Simulation summary

GeSi3 (Fmm2, no. 42) (uniaxial strain ∥ [100]: +1%) was studied in RPBE, where its volume equals 23 Å³/atom. hexagonal-diamond Ge (P63/mmc) (started as lonsdaleite) was studied in DFT-PBEsol, where its shear modulus (Hill average) equals 46.32 GPa, its Young's modulus (Hill average) equals 112.8 GPa, its elastic constant C11 equals 133.7 GPa, its elastic constant C12 equals 37.86 GPa, its elastic constant C13 equals 24.82 GPa and its elastic constant C33 equals 155.7 GPa. Experimentally, Ge (Fd-3m) has a shear modulus of 54.5 GPa (isotropic aggregate from single-crystal elastic data) and a Young's modulus of 138 GPa. Within MACE-MPA-0 (machine-learned potential), Li6BiSb (Pmmn) (2 + 2 superlattice) is found to have a volume of 18 Å³/atom. Pd3Rh (Pm-3m, no. 221) was studied in MACE-MPA-0 (machine-learned potential), where its energy of formation equals 0.1 eV/atom. 2H-tin disulfide (P-3m1, no. 164) (biaxially strained by +1.5% in the (0001) plane) was studied in r2SCAN+rVV10, where its hole mass (harmonic mean over directions) equals 0.550 m_e, its energy relative to the unstrained cell equals 5.098 meV/atom and its mean in-plane stress, positive in tension equals 2.321 GPa. Within GFN1-xTB (tight binding), cubic boron arsenide (F-43m, no. 216) (at p = 6 GPa) is found to have a volume of 13 Å³/atom. Experimentally, BAs (F-43m) at ambient pressure has a volume of 13.63 Å³/atom (diffraction). Al4Sb3As (P-43m) was studied in PET-OMAD-S (machine-learned potential), where its longitudinal speed of sound in a polycrystal equals 4.790 km/s, its transverse speed of sound in a polycrystal equals 2.711 km/s and its elastic Debye temperature equals 297.5 K. β-lithium antimonide (uniaxial strain ∥ [110]: -1.6%) was studied in PBE0@PBE, where its computed band gap equals 1.8 eV. As measured, unstrained Li3Sb (β, Fm-3m) has a band gap of 1.25 eV.